Calculated properties

Crystal  Space group  Theory  Volume [Å³ per atom]  observed
Pb3B3O10N  Pnma  HSE06 hybrid DFT  14  volume = 13.46 Å³/atom (293 K, diffraction)